Computed values

Within PBE+U, Rh$_{8}$Eu$_{3}$C$_{6}$ (Fmmm) is found to have an energy of formation of 0.09 eV/atom. Within PBE+D3(BJ), rocksalt magnesium telluride (uniaxial strain ε = -1% along [111]) is found to have a volume of 25.2 Å³/atom. Experimentally, unstrained MgTe (P63mc) has a volume of 32.42 Å³/atom (diffraction). Within PBE, a 2D sheet of NbWS$_{3}$Se (in-plane uniaxial ε = +1.5%, ⊥ shortest lattice translation) is found to have a density of states within about 0.2 eV of the Fermi level of 0.510 states/eV per atom, an energy relative to the unstrained cell of 2.097 meV/atom and a uniaxial stress, positive in tension of 1.597 N/m. Within PBE+U, Nb$_{2}$FeBa$_{3}$O$_{9}$ (C2/m) is found to have a volume of 14.3 Å³/atom. Within r2SCAN, CoFeB (Ima2) (remark: doubtful: it includes the strain energy of another functional's geometry) is found to have an energy of formation of -0.22 eV/atom. Within rigid-ion Morse (force field), Ba2SrTi3O9 (P4mm) (+1.6% biaxial strain in the (001) plane) (remark: doubtful) is found to have a volume of 12.8 Å³/atom. Cu$_{2}$SrO$_{2}$ (I4$_{1}$/amd) was studied in PBE, where its theoretical smallest direct gap equals 1.777 eV. Measurements on it find a band gap of 3.3 eV (298 K). Ni$_{6}$PtFe (P4/mmm) ((001) in-plane biaxial strain of -4.5%) was studied in PBEsol, where its density of states within about 0.2 eV of the Fermi level equals 1.276 states/eV per atom, its spin polarisation near the Fermi level equals -62.20 %, its largest spin moment on one atom equals 2.750 μB and its mean in-plane stress, positive in tension equals -17.61 GPa. ZnHg$_{2}$MgTe$_{4}$ (Pmm2) was studied in PBE, where its mean electron mass equals 0.04 m_e. A 2D sheet of Sb$_{2}$STe$_{2}$ (both in-plane lattice constants changed by +2.25%) was studied in LAK (remark: doubtful: the k-points may have missed a band edge, or a crossing of bands), where its theoretical smallest direct gap equals 0.965 eV. Within PET-OMat-S (machine-learned potential), CrAuSr$_{2}$O$_{4}$ (P4/mmm) (remark: not the ground state) is found to have a lowest optical phonon at the zone centre (negative if imaginary) of -30.49 cm⁻¹. Ga2AlN3 (Cm) (+1.5% biaxial strain in the (001) plane, other dimensions held) was studied in HSE06@PBE, where its theoretical smallest direct gap equals 3.626 eV. Experiment gives Ga2AlN3 (alloy, P63mc) a band gap of 4.09 eV (film, photoluminescence peak). AgInSe2 (R-3m) (+0.8% uniaxial strain along [1-100]) was studied in PBEsol, where its lattice constant c equals 19.30 Å, its density equals 7.271 g/cm³, its mean distance to the nearest neighbour equals 2.784 Å, its shortest distance from In to its first shell of neighbours equals 2.791 Å, its longest distance from In to its first shell of neighbours equals 2.801 Å and its mean transverse strain equals -0.284 %. Experiment gives AgInSe2 (α-NaFeO2 type, R-3m) a = 3.947, c = 19.884 Å (300 K, metastable high-pressure phase at 1 bar). Experiment gives unstrained AgInSe2 (chalcopyrite, I-42d) a density of 5.81 g/cm³ (X-ray). KYPdO3 (Imm2) was studied in revPBE, where its mean electron mass equals 0.49 m_e. Within PET-MAD-S 1.6 (machine-learned potential), NbTa$_{2}$C$_{3}$ (P$\bar{6}$m2) (uniaxial strain ε = -2% along [0001]) is found to have a volume of 12.8 Å³/atom. Within optB88-vdW, Zn$_{5}$MgO$_{6}$ (P31m) ((0001) in-plane biaxial strain of -0.75%) is found to have a theoretical smallest direct gap of 1.116 eV. Cs2TiCl6 (Fm-3m) (at 3 GPa) was studied in PBEsol, where its lattice constant a equals 9.679 Å, its density equals 3.856 g/cm³, its mean distance to the nearest neighbour equals 2.570 Å, its shortest distance from Cl to its first shell of neighbours equals 2.327 Å, its longest distance from Cl to its first shell of neighbours equals 2.327 Å and its change in volume equals -13.97 %. Experimentally, Cs2TiCl6 (Fm-3m) at ambient pressure has a density of 3.28 g/cm³ (298 K). Experimentally, Cs2TiCl6 (K2PtCl6 type, Fm-3m) at ambient pressure has a = 10.22 Å. FePdLaGe$_{2}$ (F222) ((001) in-plane biaxial strain of -1.6%) was studied in PBEsol, where its net moment equals 0.00 μB/atom. Within PBE, WNbC (P3m1) (uniaxial ε_[11$\bar{2}$0] = +1%, ε$_{⊥}$ = 0) is found to have a theoretical band gap of 0.00 eV. Within PET-MAD-S 1.6 (machine-learned potential), rocksalt vanadium nitride (Fm$\bar{3}$m) is found to have a shear modulus (Hill average) of 108.6 GPa, a Young's modulus (Hill average) of 288.9 GPa, an elastic constant C11 of 546.7 GPa, an elastic constant C12 of 151.2 GPa, an elastic constant C44 of 71.03 GPa and a Poisson's ratio (Hill average) of 0.330. In experiments on it, the shear modulus is 142 GPa (NaCl type) and the Young's modulus is 380 GPa (cubic, 298 K). In experiments on VN (Fm-3m), the C11 is 533 GPa (film, line-focus acoustic microscopy), the C12 is 135 GPa (film, line-focus acoustic microscopy), the C44 is 133 GPa (film, line-focus acoustic microscopy) and the Poisson's ratio is 0.256 (film, VRH average of measured elastic constants). geikielite (MgTiO3) (R-3) (at 3 GPa) was studied in r²SCAN+rVV10, where its theoretical smallest direct gap equals 4.136 eV. Experiment gives MgTiO3 (geikielite, R-3) at ambient pressure a band gap of 3.7 eV. InAl5P6 (Cm) was studied in HSE06@PBE, where its theoretical band gap equals 2.15 eV. WMnF$_{6}$ (R$\bar{3}$) was studied in PBE, where its volume equals 16.5 Å³/atom. InTe (I4/mcm) was studied in r2SCAN, where its lowest optical phonon at the zone centre (negative if imaginary) equals -35.21 cm⁻¹.